Zr2InC MAX phase
functional: BEEF-vdW
cell length a: 3.368 Å
c-axis lattice parameter: 15.157 Å
measured: a = 3.34, c = 14.91 Å (MAX phase)

Nb5Ga3 (space group I4/mcm)
functional: r2SCAN+D4
cell length a: 10.298 Å
c-axis lattice parameter: 5.042 Å
measured: a = 10.306, c = 5.07 Å (W5Si3 type)

nickelphosphide (Ni3P)
functional: LDA
cell length a: 8.756 Å
c-axis lattice parameter: 4.276 Å
measured: a = 8.95, c = 4.386 Å (powder, X-ray diffraction)

BaPd(IO3)4 (space group P1, triclinic)
functional: LDA
cell length a: 5.571 Å
cell length b: 7.090 Å
c-axis lattice parameter: 7.718 Å
unit cell angle ∠(b, c): 105.63 deg
beta: 92.10 deg
interaxial angle gamma: 113.16 deg

cubic perovskite TlMnCl3
functional: LDA
cell length a: 4.816 Å
measured: a = 5.025 Å (X-ray powder photographs)

K3Ta2AsSe11 (space group Cc, monoclinic)
functional: rev-vdW-DF2
cell length a: 14.892 Å
cell length b: 12.915 Å
c-axis lattice parameter: 9.889 Å
beta: 99.99 deg

Na3Si17 (space group Fd-3m)
functional: optB88-vdW
cell length a: 14.803 Å
measured: a = 14.712 Å (clathrate-II, 300 K, synchrotron powder XRD)

RbBO2 (space group R-3c, rhombohedral)
functional: LAK
cell length a: 13.158 Å
c-axis lattice parameter: 7.622 Å
measured: a = 13.21, c = 7.78 Å

monoclinic HfO2 (space group P21/c)
functional: PBE
cell length a: 5.159 Å
cell length b: 5.212 Å
c-axis lattice parameter: 5.344 Å
beta: 99.67 deg
measured: a = 5.116, b = 5.172, c = 5.295 Å (on the paper's own axes)

2H graphite (C)
functional: r2SCAN+D4
cell length a: 2.453 Å
c-axis lattice parameter: 6.752 Å
measured: a = 2.461, c = 6.697 Å (graphite)

Cs3Sb2Br9 (space group P-3m1, trigonal)
functional: r2SCAN+D4
cell length a: 7.906 Å
c-axis lattice parameter: 9.736 Å
measured: a = 7.896, c = 9.699 Å (trigonal layered halide perovskite, synchrotron powder XRD)

inverse Heusler Fe2CoGa
functional: vdW-DF-cx
cell length a: 5.653 Å

K2SO4 (space group Pnma, orthorhombic)
functional: rev-vdW-DF2
cell length a: 7.454 Å
cell length b: 5.743 Å
c-axis lattice parameter: 10.046 Å
measured: a = 7.423, b = 5.722, c = 10 Å (50 K, diffraction, on the paper's own axes)

Rh2VSn (space group I4/mmm, tetragonal)
functional: B3LYP
cell length a: 4.246 Å
c-axis lattice parameter: 7.057 Å
measured: a = 4.062, c = 7.291 Å (tetragonally distorted Heusler)

geikielite (MgTiO3) (space group R-3)
functional: PBE
cell length a: 5.096 Å
c-axis lattice parameter: 14.036 Å
measured: a = 5.054, c = 13.898 Å (geikielite, ilmenite type, 299 K, X-ray diffraction)

KSb (space group P2_1/c, monoclinic)
functional: r2SCAN+D4
cell length a: 7.182 Å
cell length b: 6.958 Å
c-axis lattice parameter: 13.400 Å
beta: 115.02 deg
measured: a = 7.156, b = 6.917, c = 13.355 Å (diffraction, on the paper's own axes)

YAu2 (space group I4/mmm)
functional: HSE06+D3
cell length a: 3.647 Å
c-axis lattice parameter: 8.908 Å
measured: a = 3.691, c = 8.959 Å (MoSi2 type)

B2 ScIr
functional: r2SCAN+D3
cell length a: 3.196 Å
measured: a = 3.206 Å

orthorhombic CrB
functional: rev-vdW-DF2
cell length a: 2.915 Å
cell length b: 7.815 Å
c-axis lattice parameter: 2.905 Å
measured: a = 2.967, b = 7.868, c = 2.931 Å (Guinier-Hägg X-ray diffraction, on the paper's own axes)

CeIn3 (space group Pm-3m, cubic)
functional: PBE0
cell length a: 4.722 Å
measured: a = 4.68 Å (AuCu3 type)

CoB (space group Pnma, orthorhombic)
functional: PBE
cell length a: 5.168 Å
cell length b: 3.063 Å
c-axis lattice parameter: 3.916 Å
measured: a = 5.25, b = 3.042, c = 3.956 Å (powder X-ray diffraction, on the paper's own axes)

PrNi5 (space group P6/mmm, hexagonal)
functional: PBE
cell length a: 4.991 Å
c-axis lattice parameter: 3.970 Å
measured: a = 4.958, c = 3.98 Å (diffraction)

AlV4S8 (space group F-43m)
functional: rVV10
cell length a: 9.710 Å
measured: a = 9.656 Å (X-ray powder diffraction)

calcite-type FeBO3 (space group R-3c)
functional: RPBE
cell length a: 4.699 Å
c-axis lattice parameter: 14.899 Å
measured: a = 4.628, c = 14.488 Å (calcite type, 298 K, X-ray powder diffraction)

Rb (space group Im-3m)
functional: r2SCAN+rVV10
cell length a: 5.683 Å
measured: a = 5.7 Å (bcc)

tetragonal BaC2 (space group I4/mmm)
functional: r²SCAN
cell length a: 4.413 Å
c-axis lattice parameter: 7.279 Å
measured: a = 4.4, c = 7.04 Å (CaC2 type)

double perovskite Ba2NiWO6
functional: vdW-DF2
cell length a: 8.295 Å
measured: a = 8.067 Å (powder XRD)

GdC2 (space group I4/mmm, tetragonal)
functional: optB88-vdW
cell length a: 3.730 Å
c-axis lattice parameter: 6.274 Å
measured: a = 3.718, c = 6.275 Å (α, tetragonal CaC2 type)

α-Mn2SiO4
functional: PBE+D3
remark: D3 may have made this false
cell length a: 10.482 Å
cell length b: 6.247 Å
c-axis lattice parameter: 4.900 Å
measured: a = 10.601 Å (polycrystal, X-ray diffraction, on the paper's own axes)

hcp Tb (space group P6_3/mmc, hexagonal)
functional: optB88-vdW
cell length a: 3.583 Å
c-axis lattice parameter: 5.618 Å
measured: a = 3.599, c = 5.696 Å

Bi2MnTe4 (space group R-3m, rhombohedral)
functional: LAK
cell length a: 4.443 Å
c-axis lattice parameter: 43.426 Å
measured: a = 4.328, c = 40.912 Å (single crystal, single-crystal X-ray diffraction)

Ag3VO4 (space group C2/c)
functional: MS2
cell length a: 9.863 Å
cell length b: 5.035 Å
c-axis lattice parameter: 10.143 Å
beta: 115.30 deg
measured: a = 10.188, b = 4.975, c = 10.201 Å (single crystal, 153 K, single-crystal X-ray diffraction, on the paper's own axes)